DFT results

formula	symmetry	system	method	result	measured
VK3Se4	No. 161	-	GGA-PBE	formation energy per atom -1.0 eV per atom	-
FeSr4OS4	No. 36	-	r²SCAN	mean atomic volume 24 Å3/atom	-
MgCs2Cl4	No. 62	-	r2SCAN+rVV10	net magnetic moment μ 0.0 Bohr magnetons per atom	-
IrZr2Hf3Sb3	No. 193	-	GGA-PBE	mass per unit volume 11.09 g/cm^3; energy above the convex hull of competing phases 60 meV/atom; E_coh 5.86 eV per atom; DOS(E_F) 0.88 per eV per atom	-
CrBS3	No. 148	-	GGA-PBE	mean atomic volume 20 Å3/atom	-
Cd2CsTe3	No. 131	-	r2SCAN+rVV10	formation energy per atom -0.6 eV per atom	-
Mn3RbO6	No. 10	-	r²SCAN	max. atomic moment 3.18 μB; magnetization 0.00 T; magnetic energy difference ΔE = E_other − E_FM (lowest-energy other order) -11 meV per magnetic atom	-
KCsGeI6	No. 82	-	r2SCAN+rVV10	formation energy per atom -0.9 eV per atom	-
NbBaN2	No. 129	-	r²SCAN	net magnetic moment μ 0.1 Bohr magnetons per atom	-
Cr2Co3F15	No. 62	-	r2SCAN+U	formation energy per atom -2.5 eV per atom	-
GaBiO3	No. 8	-	r2SCAN+rVV10	net magnetic moment μ 0.0 Bohr magnetons per atom	-
SrLi2Si2	No. 139	-	r²SCAN	mass per unit volume 2.45 g/cm^3; E_coh 3.21 eV per atom; DOS(E_F) 0.331 per eV per atom	-
BaSi2-type SrGe2	-	-	r²SCAN	mean atomic volume 27 Å3/atom	SrGe2 (P-3m1): volume 25.11 Å³/atom (diffraction)
KHgIn	Pnma	-	r²SCAN	mass per unit volume 6.39 g/cm^3; energy above the convex hull of competing phases 12 meV/atom; E_coh 1.50 eV per atom; DOS(E_F) 0.29 per eV per atom	-
InZnYO4	No. 160	-	HSE	calculated band gap 3.3 eV	-
ZnTe	No. 216	-	r²SCAN	mean atomic volume 29 Å3/atom	volume 28.08 Å³/atom (diffraction)
FeC2N2	No. 162	-	r²SCAN	mean atomic volume 13 Å3/atom	-
BiBr3	No. 74	-	GGA-PBE	calculated band gap 2.8 eV	-
Al2PbO4	No. 40	-	r2SCAN+rVV10	mean atomic volume 14 Å3/atom	volume 14.14 Å³/atom (diffraction)
MoVBr6	No. 174	-	r2SCAN+rVV10	max. atomic moment 1.95 μB; magnetization 0.00 T	-
Pd2RhHf	No. 123	-	r²SCAN	mass per unit volume 13.24 g/cm^3; energy above the convex hull of competing phases 24 meV/atom; E_coh 5.82 eV per atom; DOS(E_F) 0.73 per eV per atom	-
Ga2LiBrCl6	No. 9	-	r2SCAN+rVV10	formation energy per atom -1.5 eV per atom	-
BeHCl	No. 14	start: r²SCAN	G₀W₀@r2SCAN	minimum direct G0W0 band gap (r2SCAN starting point) 8.74 eV; ΔE_g (direct minus fundamental, G0W0 from r²SCAN) 0.00 eV	-
Li2Ni12P7	P-6	-	r²SCAN	net magnetic moment μ 0.0 Bohr magnetons per atom	-
ReF6	C2/c	-	r2SCAN+rVV10	calculated band gap 0.3 eV	-
Cu2Te3	No. 71	-	r2SCAN+rVV10	net magnetic moment μ 0.0 Bohr magnetons per atom	-
Mn3GaC	Pm-3m	-	r²SCAN	mass per unit volume 6.50 g/cm^3; energy above the convex hull of competing phases -8 meV/atom; E_coh 4.19 eV per atom; DOS(E_F) 0.46 per eV per atom	-
AuSrLiC4	No. 1	-	r²SCAN	net magnetic moment μ 0.0 Bohr magnetons per atom	-
Hf2BiRbO6	No. 146	-	an optimally tuned hybrid (PBE-based, with a spin-orbit correction)	calculated band gap indirectness (E_dir − E_g) from the optimally tuned hybrid 0.19 eV	-
NaSr2RhO6	P21	-	r²SCAN	max. atomic moment 1.18 μB; magnetization 0.00 T; magnetic energy difference ΔE = E_other − E_FM (lowest-energy other order) -23.4 meV per magnetic atom	-
PbHgRh3S2	No. 166	-	r²SCAN	formation energy per atom -0.4 eV per atom	-
TaSrO2N	No. 26	-	r2SCANh	calculated band gap 2.3 eV	TaSrO2N (tetragonal perovskite, I4/mcm): band gap 2.1 eV (powder, diffuse reflectance)